formula & symmetry & experiment & theory & result \\
\hline
Rh2TiSn & I4/mmm & - & r2SCAN & ρ_calc 9.96 g/cm³; E_coh 5.49 eV atom⁻¹; total density of states (TDOS) at EF 0.382 per eV per atom \\
BeF₄Li₂ & Cm & - & r2SCAN & electronic contribution to the dielectric constant from r2SCAN 1.93 \\
BiO₆Ra₂Ta & R3 & - & HSE06 & ΔHf -2.43 eV atom⁻¹ \\
Mn₂O₄Zn & I4₁/amd & density = 5.18 g/cm³ (hetaerolite) & r2SCAN & ρ_calc 5.28 g/cm³; E_compound − E_competing phases -14 meV/atom; E_coh 4.75 eV atom⁻¹ \\
BeMgP₂ & C2 & - & LAK & net magnetization 0.00 μ_B/atom \\
BCl₃ & P6₃/m & volume = 26.21 Å³/atom (diffraction) & r²SCAN+rVV10 & volume 24.8 Å³/atom \\
CsO₃Pa & Fd-3m & - & r2SCAN & volume 20.1 Å³/atom \\
Na₂NiO₁₂Ti₅ & Pm & - & r²SCAN+rVV10 & ΔHf -2.94 eV atom⁻¹ \\